First-principles data

Formula, Symmetry, System, Method, Volume [Å^3/atom], lab value
TiMn2Ga5, I4/mmm, -, PBEsol, 13.9, -
Pt5NiPdSi2, I-4m2, -, PBEsol, 15.6, -
Sc8ZrN6, R-3, at 1.5 GPa, HSE06, 14.0, -
RuGa2, Fddd, -, HSE06, 14.0, -
Sc3Y2Ga2N7, R3m, P = 12 GPa, CHGNet 0.3.0+D3(BJ) (machine-learned potential), 10.9, -
Na2HgSnCl6, R3, -, PET-OMat-S (machine-learned potential), 27.7, -
Ti3GeO, Pm-3m, -, r²SCAN, 13.7, -
NiAu2, Cmmm, Cmmm ordering, MACE-MPA-0 (machine-learned potential), 15.8, -
Ac2Sc4O8IBr, I4/mmm, -, MACE-MPA-0+D3(BJ) (machine-learned potential), 17.1, -
Ta3WTi2C6, P-3m1, [11-20] axis strained uniaxially by +0.5%, PBEsol, 10.5, -
KB2SbO6, R-3, -, SCAN, 12.5, "KB2SbO6 (Cc): volume = 12.15 Å³/atom (293 K, diffraction)"
NiAgB2Br8, P-3m1, -, PBEsol, 25.4, -
barium nickel tungstate, Fm-3m, -, LDA+U, 12.6, volume = 13.11 Å³/atom (diffraction)
Zn4SeSTe2, Aem2, -, r²SCAN, 24.6, -
Si6CSn4Ge, P1, P = 2 GPa, PET-OMAD-S (machine-learned potential), 21.6, -
Ni3Ga, I4/mmm, -, HSE06, 11.1, -